Calculated properties

CrFeCo4Al2 [R-3m] was studied in r2SCAN, where its maximum on-site magnetic moment equals 2.91 Bohr magnetons, its saturation magnetization equals 1.03 T, its absolute spin polarisation at the Fermi level equals 70 % and its energetic preference for ferromagnetism over the lowest-lying alternative ordering equals 76 meV per magnetic atom.
V5Te8 [C2/m] was studied in r2SCAN, where its maximum on-site magnetic moment equals 2.01 Bohr magnetons, its saturation magnetization equals 0.32 T, its absolute spin polarisation at the Fermi level equals 79 % and its energetic preference for ferromagnetism over the lowest-lying alternative ordering equals 16 meV per magnetic atom.
Within r2SCAN, MnNi6Zn [Fm-3m] is found to have a maximum on-site magnetic moment of 3.43 Bohr magnetons, a saturation magnetization of 0.86 T, an absolute spin polarisation at the Fermi level of 31 % and an energetic preference for ferromagnetism over the lowest-lying alternative ordering of 58 meV per magnetic atom.
CaCo2Tc2O8 [Imm2] was studied in r²SCAN+U (remark: the magnetic order is undecided), where its maximum on-site magnetic moment equals 2.53 Bohr magnetons and its saturation magnetization equals 0.29 T.
cubic double perovskite Ba2GdRuO6 was studied in r2SCAN, where its maximum on-site magnetic moment equals 6.81 Bohr magnetons, its saturation magnetization equals 0.00 T and its energetic preference for ferromagnetism over the lowest-lying alternative ordering equals -44 meV per magnetic atom.
La5Si2Te2 [Cmce] was studied in r2SCAN, where its maximum on-site magnetic moment equals 0.47 Bohr magnetons, its saturation magnetization equals 0.00 T, its absolute spin polarisation at the Fermi level equals 0.00 % and its energetic preference for ferromagnetism over the lowest-lying alternative ordering equals -40 meV per magnetic atom.
Within r2SCAN, Y4ZnGa3 [Pmm2] is found to have a maximum on-site magnetic moment of 0.10 Bohr magnetons, a saturation magnetization of 0.05 T, an absolute spin polarisation at the Fermi level of 24 % and an energetic preference for ferromagnetism over the lowest-lying alternative ordering of 7 meV per magnetic atom.
Ho3CrO6 [R-3] was studied in r2SCAN (remark: 4f moments left out; the magnetic order is undecided), where its maximum on-site magnetic moment equals 2.49 Bohr magnetons, its saturation magnetization equals 0.00 T and its energetic preference for ferromagnetism over the lowest-lying alternative ordering equals 0.0 meV per magnetic atom.
MnCrTi(PO4)3 [R3c] was studied in r²SCAN+U (remark: the magnetic order is undecided), where its maximum on-site magnetic moment equals 4.33 Bohr magnetons, its saturation magnetization equals 0.11 T and its energetic preference for ferromagnetism over the lowest-lying alternative ordering equals -9 meV per magnetic atom.
Within r²SCAN+U, FeF3 [Fd-3m] is found to have a maximum on-site magnetic moment of 4.10 Bohr magnetons, a saturation magnetization of 0.00 T and an energetic preference for ferromagnetism over the lowest-lying alternative ordering of -84 meV per magnetic atom. Experimentally, it has an ordered moment of 3.32 μB (pyrochlore, for Fe, neutron diffraction). Experimentally, FeF3 (R-3c) has a saturation magnetisation of 0.004 T (300 K, weak net moment of antiferromagnet).
NaFeO2 [P63/mmc] was studied in r²SCAN+U, where its maximum on-site magnetic moment equals 4.02 Bohr magnetons, its saturation magnetization equals 0.00 T and its energetic preference for ferromagnetism over the lowest-lying alternative ordering equals -2 meV per magnetic atom. Experimentally, NaFeO2 (R-3m) has a saturation moment per atom of 1.25 μB (in a saturating field, pulsed-field magnetization to 25 T). Experimentally, NaFeO2 (β, Pna21) has an ordered moment of 4.2 μB (for Fe, 290 K).
Co7Pd [P-6m2] was studied in r2SCAN, where its maximum on-site magnetic moment equals 1.99 Bohr magnetons, its saturation magnetization equals 1.69 T, its absolute spin polarisation at the Fermi level equals 69 % and its energetic preference for ferromagnetism over the lowest-lying alternative ordering equals 147 meV per magnetic atom.
Pr2Co14Al3 [R-3m] was studied in r2SCAN (remark: 4f moments left out), where its maximum on-site magnetic moment equals 1.84 Bohr magnetons, its saturation magnetization equals 0.98 T, its absolute spin polarisation at the Fermi level equals 56 % and its energetic preference for ferromagnetism over the lowest-lying alternative ordering equals 63 meV per magnetic atom.
Tl3Mn2F7 [I4/mmm] was studied in r2SCAN, where its maximum on-site magnetic moment equals 4.19 Bohr magnetons, its saturation magnetization equals 0.00 T and its energetic preference for ferromagnetism over the lowest-lying alternative ordering equals -36 meV per magnetic atom.
eta-carbide-type Zr4Pd2O was studied in r2SCAN (remark: the magnetic order is undecided), where its maximum on-site magnetic moment equals 0.10 Bohr magnetons, its saturation magnetization equals 0.08 T, its absolute spin polarisation at the Fermi level equals 44 % and its energetic preference for ferromagnetism over the lowest-lying alternative ordering equals 1 meV per magnetic atom.
Cr3Rh7 [C2/m] was studied in r2SCAN, where its maximum on-site magnetic moment equals 2.78 Bohr magnetons, its saturation magnetization equals 0.00 T, its absolute spin polarisation at the Fermi level equals 0.00 % and its energetic preference for ferromagnetism over the lowest-lying alternative ordering equals -77 meV per magnetic atom.